| crystal | space group | case | theory | volume [Å³ per atom] | expt. |
|---|---|---|---|---|---|
| GaInO3 | Cm | +2% uniaxial strain along [010] | SevenNet-0 (machine-learned potential) | 12.9 | unstrained GaInO3 (P63/mmc): volume 11.42 Å³/atom (diffraction) |
| SiO2 (silica) | P6222 | -2% biaxial strain in the (10-10) plane | MACE-MPA-0 (machine-learned potential) | 13.7 | unstrained SiO2 (P6222): volume 13.23 Å³/atom (diffraction) |
| InN2Y | C2/m | R-3m order | GGA-PBEsol | 13.4 | - |
| ClH2Li2Sb | Pm | at 2.5 GPa | GGA-PBE | 15.6 | - |
| IrCo3 | P-6m2 | - | SevenNet-0 (machine-learned potential) | 12.2 | - |
| GaN6Sc3Y2 | R3 | - | r2SCAN meta-GGA | 14.3 | - |
| rutile (titanium dioxide) | - | - | GGA-PBEsol | 10.3 | volume 10.40 Å³/atom (diffraction) |
| Mg2Ni | C2/m | at 20 GPa | GGA-PBEsol | 14.9 | Mg2Ni (P6222) at ambient pressure: volume 17.25 Å³/atom (diffraction) |
| filled skutterudite Fe4LaP12 | - | - | DFT-LDA | 13.5 | volume 14.13 Å³/atom (diffraction) |
| Bi2GaIn | P-4m2 | - | MACE-MPA-0 (machine-learned potential) | 29.7 | - |
| AuPdSn2 | P-31m | at 4 GPa | GGA-PBEsol | 20.2 | - |
| Al2Co5Pt | R-3m | - | GGA-PBE | 12.2 | - |
| fluorite-type cobalt disilicide | - | -1.2% uniaxial strain along [111] | GGA-PBEsol | 12.4 | unstrained CoSi2 (Fm-3m): volume 12.87 Å³/atom (diffraction) |
| Ge3Si7Sn4 | R3m | at 3 GPa | GFN1-xTB (tight binding) | 24.3 | - |
| GePb | R-3m | - | rev-vdW-DF2 | 27.5 | - |
| tetragonal lead titanate | - | - | GGA-PBEsol | 12.6 | volume 12.62 Å³/atom (298 K, diffraction) |